According to optB88-vdW, H₃O₆RbSe₂ in P2₁2₁2₁ has an a-axis lattice constant of 5.922 Å, a cell parameter along the b axis of 6.215 Å and a lattice parameter c of 17.794 Å. As measured, it has a = 5.899, b = 6.243, c = 17.909 Å (diffraction, on the paper's own axes).

At the r2SCAN+D4 level, orthorhombic Cl₂Pb shows an average volume per atom of 26.3 Å^3/atom. Experimentally, it has a volume of 25.91 Å³/atom (diffraction).

At the B3LYP level, AlClO in Pmmn (remark: it relaxed far from the starting structure) shows an a-axis lattice constant of 3.180 Å, a cell parameter along the b axis of 3.627 Å and a lattice parameter c of 11.140 Å. Measurements on AlClO (Pmmn) find a = 3.61, b = 3.62, c = 7.67 Å (diffraction, on the paper's own axes).

According to B3LYP, Li2In2GeSe6 in Cc has a formation energy of -0.84 eV per atom.

According to PBE+D3, SbSBr in Pnma has a computed E_gap of 1.65 eV. When it is measured, the band gap is 2.22 eV (SbSI type).

According to GGA-PBEsol, BaLa2In2Se7 in Pbam has an a-axis lattice constant of 12.011 Å, a cell parameter along the b axis of 12.792 Å and a lattice parameter c of 4.181 Å.

At the BEEF-vdW, with its ensemble's spread level, D023 Al₃Zr in I4/mmm shows a formation energy of -0.49 eV per atom. In experiments on it, the formation enthalpy is -206.4 kJ/mol (D023 tetragonal (tI16), 298 K, solution calorimetry in liquid Al).

According to PBE0, IrSe₂ in Pnma (on the r2SCAN structure) has a computed minimum direct energy gap of 1.65 eV.

According to PET-MAD, harmonic, on a structure that the potential relaxed and DFT didn't, rock-salt PbTe in Fm3̄m has a zone-center TO phonon frequency of 35.3 cm^-1. Experiment gives PbTe (Fm-3m) a zone-centre TO phonon of 1 THz, or 33.4 cm⁻¹ (neutron scattering).

At the revPBE+D3 level, C₂LuNi in Amm2 shows an a-axis lattice constant of 3.394 Å, a cell parameter along the b axis of 4.464 Å and a lattice parameter c of 5.920 Å. As measured, it has a = 3.447, b = 4.473, c = 5.979 Å (orthorhombic CeNiC2-type, Amm2 setting, powder XRD, on the paper's own axes).

At the revPBE, Reuss's bound, as under hydrostatic pressure level, CrO₂Pd delafossite shows a bulk modulus B of 145 GPa.

At the B3LYP level, Ba₂Cu₄O₈Y in Cmmm shows an a-axis lattice constant of 3.877 Å, a cell parameter along the b axis of 28.004 Å and a lattice parameter c of 3.902 Å. In experiments on Ba2Cu4O8Y (Cmmm), a = 3.871, b = 27.231, c = 3.84 Å (295 K, diffraction, on the paper's own axes).

According to RPBE, α-O₆SrTa₂ has a formation energy of -2.86 eV per atom.

According to vdW-DF2, rock-salt BaSe in Fm-3m has a formation energy of -2.22 eV per atom. Experimentally, BaSe (Fm-3m) has a formation enthalpy of -89 kcal/mol, or -1.93 eV/atom (298.15 K).

At the r²SCAN level, Br₂Zn in I4₁/acd shows an a-axis lattice constant of 11.809 Å and a lattice parameter c of 21.537 Å. In experiments on it, a = 11.434, c = 21.8 Å.

According to r²SCAN, chalcopyrite CuFeS₂ has an average volume per atom of 18.0 Å^3/atom. In the lab, CuFeS2 (I-42d) shows a volume of 18.22 Å³/atom (diffraction).

According to HSEsol, Ge₃O₁₁Pb₅ in P3 has an a-axis lattice constant of 10.212 Å and a lattice parameter c of 10.640 Å. Measurements on it find a = 10.19, c = 10.624 Å (ferroelectric, trigonal P3).

According to HSE, spinel CdIn2O4 in Fd-3m has an a-axis lattice constant of 9.192 Å. Measurements on it find a = 9.167 Å (spinel).

At the PET-MAD (a learned potential that was trained on r2SCAN), at its own relaxed structure and not DFT's level, double perovskite Ca₃O₆W shows an average volume per atom of 12.8 Å^3/atom. Measurements on it find a volume of 12.91 Å³/atom (diffraction).

According to AM05, B₃KO₅ in P2₁/c has an average volume per atom of 12.4 Å^3/atom.

According to RPBE, BaF₄Mn in Cmc2₁ has a Mn spin moment of 4.17 μ_B. When BaF4Mn (Cmc21) is measured, the ordered moment is 4.8 μB (for Mn, neutron diffraction).

At the r2SCAN+D4 level, Al₂FeO₄ in Fd3̄m shows a C33 of 280 GPa, a C44 of 116 GPa and a C66 of 116 GPa. As measured, Al2FeO4 (Fd-3m) has a C44 of 133.5 GPa (hercynite, spinel, single crystal, 298 K).

At the r²SCAN level, CsGdHgSe3 in Cmcm shows a net spin moment of 1.17 μB/atom.

At the r2SCAN-L level, 1T-Cl₂V (remark: in its own antiferromagnetic order) shows a net spin moment of 0.00 μB/atom.

At the PET-OMat, harmonic, on a structure that the potential relaxed and DFT didn't level, honeycomb IrLi₂O₃ (remark: without LO-TO splitting) shows a top zone-centre optical mode of 572 cm^-1. In experiments on it, the highest zone-centre phonon is 640 cm⁻¹ (powder, micro-Raman).

According to GGA-PBE, hambergite (BBe₂HO₄) has an ε_inf of 2.61.

At the revTPSS level, monazite LaO₄P shows an average volume per atom of 12.9 Å^3/atom. Measurements on it find a volume of 12.79 Å³/atom (diffraction).

According to B3LYP, delta-CsPbI3 in Pnma has an a-axis lattice constant of 11.335 Å, a cell parameter along the b axis of 4.960 Å and a lattice parameter c of 18.365 Å. As measured, it has a = 10.455, b = 4.801, c = 17.773 Å (powder X-ray diffraction, on the paper's own axes).

At the vdW-DF3-opt2 level, BiTe₂Tl in R3̄m shows a formation energy of -0.28 eV per atom.

At the DFT-LDA level, tetragonal WSi2 in I4/mmm shows a C33 of 577 GPa, a C44 of 215 GPa and a C66 of 217 GPa. When WSi2 (I4/mmm) is measured, the C33 is 552.3 GPa, the C44 is 211.6 GPa and the C66 is 217.5 GPa.

At the TASK level, delta-Er₂S₃ (on the r2SCAN structure) (remark: 4f levels left out) shows a computed minimum direct energy gap of 2.56 eV. When it is measured, the band gap is 2.58 eV (monoclinic, single crystal).

At the PBE0 level, PdIn in Pm-3m shows an a-axis lattice constant of 3.269 Å. As measured, it has a = 3.249 Å (B2).